Simulation summary

formula & space group & system & method & remark & calculated bandgap [eV] & expt. \\
\hline
cubic lithium sulfide & - & +1.2% (110) biaxial strain & PBE0@PBE & - & 4.97 & - \\
orthorhombic WNb & Cmmm & at p = 9 GPa & SCAN & - & 0.00 & - \\
Ga5AlSb6 & P31m & - & HSE06@PBE & - & 0.71 & - \\
trigonal Al2GaIn3N6 & P3m1 & [0001] axis strained uniaxially by -1% & HSE06@PBE & - & 1.29 & - \\
pyrite-type germanium dioxide & - & lattice parameters set to RuO2 values & PBEsol & - & 0.42 & unstrained GeO2 (rutile, P42/mnm): band gap 4.68 eV (10 K, optical absorption) \\
orthorhombic Bi3Rb2 & Fmmm & - & HSE06 & - & 0.00 & - \\
trigonal ordered Sc0.5Al0.5N & P3m1 & - & PBE0 & - & 5.13 & - \\
monoclinic NiCoGeSi & P2_1/m & +1% (010) biaxial strain & revPBE & - & 0.00 & - \\
orthorhombic Hf3SrBa2O9 & Cmmm & - & PBE & - & 3.63 & - \\
In2GaAlN4 & Pm & +2% uniaxial strain along [010], other dimensions held & LDA & - & 0.59 & - \\
NiAs-type PtSn & P63/mmc & - & revPBE & - & 0.00 & band gap 0 eV (B8_1, a metal, no gap) \\
α-aluminum hydride & - & - & PBE & - & 2.18 & optical gap 3.72 eV (powder, UV-vis diffuse reflectance absorption edge) \\
molybdenum disulfide (MoS2) & - & free-standing 2D crystal, +3% uniaxial strain along the shortest lattice vector, other dimensions fixed & GLLB-SC & doubtful: the k-points may have missed a band edge, or a crossing of bands & 2.12 & - \\
trigonal PbSi5C5Sn & P3m1 & lattice parameters set to GeSi5C5Sn values & PBEsol & - & 0.00 & - \\
hexagonal gallium nitride (GaN) & P6_3/mmc & - & HSE06@PBE & - & 2.46 & GaN (wurtzite, P63mc): band gap 3.39 eV (298 K) \\
B6N5As & P-62m & - & HSE06@PBE & - & 1.51 & - \\
orthorhombic MgSiAs2O8 & Amm2 & [010] axis strained uniaxially by +2% & mBJ & - & 3.86 & - \\
tetragonal Ag3LiCl2Br2 & P4mm & [100] axis strained uniaxially by +2% & PBE0@PBE & - & 2.93 & - \\
monoclinic SiGe2N4 & P2_1/m & at p = 4 GPa & PBEsol & - & 3.09 & - \\
orthorhombic Zr2LaKO6 & Pmm2 & - & PBE & - & 3.28 & - \\
monoclinic Zn5MgO6 & Cm & - & WC & - & 0.96 & - \\
ThReB4 & Cmmm & +2% biaxial strain in the (001) plane, other dimensions held & TPSS & - & 0.00 & - \\
rhombohedral Hf8O13 & R-3 & -0.8% (10-10) biaxial strain & PBEsol & - & 0.91 & - \\
NaCuClI & P4/mmm & - & BLYP & - & 0.00 & - \\